Calculated properties

formula, symmetry, system, lab value, method, remark, result
Bi2O2Se, "I4/mmm, #139", "As_Se, substituted fraction x = 1/5", -, LDA, doubtful, total magnetization of the cell 0.991 μB
BiSbSeTe2, R3m, -, -, PBE+D3(BJ), doubtful: the gap is so narrow that the bands may be inverted, average electron effective mass 0.16 m_0
lithium telluride Li2Te, -, "(111) slab, thickness ≈ 11 Å, Cu substituted for the outermost Li", -, HSE03, -, ionization potential 5.50 eV
MoSeTe, "Pm, #6", -, -, PBE+D3(BJ), -, bulk modulus B_0 49 GPa
platinum nickel germanide PtNiGe2, "Pmc21, #26", "(010) surface plane, 17.8 Å thick layer", -, LDA, -, mean distance to the closest neighbouring atom 2.368 Å; slab thickness between the outermost nuclei 16.30 Å; minimum interatomic distance 2.337 Å
platinum nickel silicide PtNiSi, "F-43m, #216", "(110) surface plane, 7.8 Å thick layer", -, PET-OMat-S (machine-learned potential), -, specific surface energy 1.48 J/m²
KHS (010), "P21/m, #11", 12.2 Å thick layer, -, GGA-PBE, -, electron affinity 1.73 eV
lead tin selenide PbSnSe2, "R-3m, #166", "(11-20) surface plane, 4.3 Å thick layer", -, HSE03, -, calculated smallest valence-to-conduction band gap at the same k-point 1.791 eV
GaSe, -, sheet, -, HSE06@PBE, -, electron affinity 3.69 eV
intermetallic AuCd, "R-3m, #166", -, AuCd (phase not stated): formation enthalpy -9.28 kcal/mol (298.15 K), optB88-vdW, doubtful: it includes the strain energy of another functional's geometry, ΔH_f -0.07 eV/atom
ordered Si1.5Ge0.5C, "I-4m2, #119", -, -, LDA, -, density of states N(E) averaged over approximately E_F ± 0.4 eV 0.199 states/eV per atom
ordered Sn1.5Si1.5N4, "P-6, #174", "Bi_Si, substituted fraction x = 1/6", -, r²SCAN, -, length of lattice vector a 8.385 Å; unit cell dimension c 3.233 Å; mean dopant-site bond length (CN = 4) 2.158 Å; lattice volume change on a per-atom basis 6.129 %
SnSi3CGe3, "Cm, #8", -, -, r²SCAN, -, calculated band-gap energy 0.38 eV
Ga3AlO6, R3, "Si substituting for Al, 1 in 4", "Al0.5Ga1.5O3 (alloy, monoclinic beta, C2/m): band gap 5.15 eV (film, XPS energy loss onset)", GGA-PBEsol, -, calculated largest spacing between adjacent energy levels near the Fermi level 3.012 eV; calculated energy gap between occupied and unoccupied states 0.000 eV
ordered NbS0.5Te1.5, -, atomically thin sheet, -, GGA-PBEsol, doubtful, WF 5.14 eV
ordered TiMo0.75W0.25CN, "P3m1, #156", -, -, GGA-PBE, -, magnetic moment 0.20 μB/atom
FeCo2Si6, P-3m1, "(10-10) surface, 13.0 Å film", -, WC, doubtful, WF 4.67 eV
GeSb2Te4, R3m, "sheet, 1 layer", -, rev-vdW-DF2, -, mean distance to the closest neighbouring atom 2.979 Å; z_max − z_min of the atomic positions 11.14 Å; length of lattice vector a 4.235 Å
Pt3Ni5Si8, Pm, "neutral Si vacancy (site 1 of 8), 32-atom cell, from the pure elements", -, MACE-MPA-0 (machine-learned potential), -, formation energy 1.42 eV
half-Heusler HfNiSi, -, -, -, RPBE, doubtful: it includes the strain energy of another functional's geometry, ΔH_f -0.75 eV/atom
tantalum tungsten molybdenum nitride TaWMoN3, "P3m1, #156", "C_i^{×}, supercell size: 24 atoms", -, GGA-PBEsol, -, density of states N(E) averaged over approximately E_F ± 0.4 eV 0.355 states/eV per atom
ordered CdTe0.75S0.25, "P-43m, #215", -, -, PBEsol+D3(BJ), doubtful: it includes the strain energy of another functional's geometry, formation energy referenced to the F-43m phases of CdS and CdTe 24.83 meV per atom
intermetallic AuInSn (11-20), "P3m1, #156", 7.5 Å thick layer, -, GGA-PBE, -, specific surface energy 0.42 J/m²
rutile VO2, P42/mnm, "(001) surface, 7.0 Å film", -, GGA-PBE, -, magnetic moment 0.20 μB/atom